DFT results

formula; space group; system; functional; remark; result; measured
Ir-Pt-Ni compound Ir₂PtNi; I-4m2, tetragonal; -; r²SCAN; without LO-TO splitting; highest-frequency Γ mode without LO–TO splitting 222 cm⁻¹; -
K₂TeSe₃; Cc, monoclinic; -; PBEsol; -; calculated smallest direct gap 1.919 eV; -
CsAcSeTe; R3m, rhombohedral; -; PBEsol; without LO-TO splitting; highest-frequency Γ mode without LO–TO splitting 129 cm⁻¹; -
magnesium lead selenide (MgPb₂Se₃); P-3m1, trigonal; (0001) biaxial strain, ε = -2.4%; PBEsol; -; volume 25.1 Å³ per atom; -
tantalum niobium fluoride (TaNbF₈); Cmmm, orthorhombic; -; LDA; -; heat of formation -3.23 eV per atom; -
Y2SnS; R-3m; -; HSEsol; without LO-TO splitting; highest-frequency Γ mode without LO–TO splitting 324 cm⁻¹; -
Pd-Ag-Cu compound Pd₃AgCu₂; P-3m1, trigonal; -; PBEsol; -; volume 13.9 Å³ per atom; -
InAl3P3Sb; R3m; -; LDA; without LO-TO splitting; highest-frequency Γ mode without LO–TO splitting 445 cm⁻¹; -
open-framework Si (Si24); Cmcm, orthorhombic; -; LDA; -; volume 21.2 Å³ per atom; Si (Fd-3m): volume 20.02 Å³/atom (diffraction)
Ru2AgCu3; Amm2; at 3 GPa; BEEF-vdW; -; electronic density of states near the Fermi level (within about 0.2 eV) 1.235 states/eV per atom; -
palladium thallium fluoride (PdTl₂F₆); Fm-3m, cubic; uniaxial [110] strain of -2.25%; HSE06; -; calculated smallest direct gap 3.027 eV; -
Si2N2O; Cmc21; -; AK13; -; calculated electronic band gap 6.89 eV; -